{"compound": "Ca2Zn4Ga3Si", "space_group": "P-4m2", "system": "Al substituting for Zn (site 3 of 3), 1 in 12", "method": "DFT-r2SCAN", "cell length a [Å]": 4.171, "unit-cell parameter c [Å]": 10.75, "average nearest-neighbor distance at the 5-coordinate dopant site [Å]": 2.566, "change in average atomic volume [%]": 0.887}
{"compound": "GeSi5", "space_group": "Cc", "method": "DFT-r2SCAN", "cell length a [Å]": 6.707, "lattice parameter b [Å]": 11.62, "unit-cell parameter c [Å]": 6.708}
{"compound": "Ga4N3As", "space_group": "Pm", "method": "DFT-r2SCAN", "cell length a [Å]": 5.924, "lattice parameter b [Å]": 3.368, "unit-cell parameter c [Å]": 11.08}
{"compound": "Nb7BaO9", "space_group": "P4/mmm", "method": "DFT-r2SCAN", "cell length a [Å]": 4.201, "unit-cell parameter c [Å]": 12.44, "observed": "a = 4.195, c = 12.426 Å (diffraction)"}
{"compound": "ordered Mg0.25Cd0.75S", "space_group": "P3m1", "system": "In-for-Mg substitution (In_Mg), 1 of 4 replaced", "method": "DFT-r2SCAN", "cell length a [Å]": 4.159, "unit-cell parameter c [Å]": 13.48, "average nearest-neighbor distance at the 4-coordinate dopant site [Å]": 2.601, "change in average atomic volume [%]": 1.804}
{"compound": "PdMn7N2", "space_group": "P4/mmm", "system": "O-for-N substitution (O_N), 1 of 8 replaced", "method": "DFT-PBEsol", "remark": "doubtful", "cell length a [Å]": 3.700, "unit-cell parameter c [Å]": 7.686, "average nearest-neighbor distance at the 6-coordinate dopant site [Å]": 1.910, "change in average atomic volume [%]": 0.266}
{"compound": "Ti8CN3", "space_group": "P-4m2", "system": "B-for-N substitution (B_N) (site 1 of 2), 1 of 6 replaced", "method": "DFT-r2SCAN", "cell length a [Å]": 4.192, "unit-cell parameter c [Å]": 8.903, "average nearest-neighbor distance at the 6-coordinate dopant site [Å]": 2.139, "change in average atomic volume [%]": 1.731}
{"compound": "CuCaAs", "space_group": "P31m", "method": "DFT-r2SCAN", "cell length a [Å]": 6.828, "unit-cell parameter c [Å]": 4.191}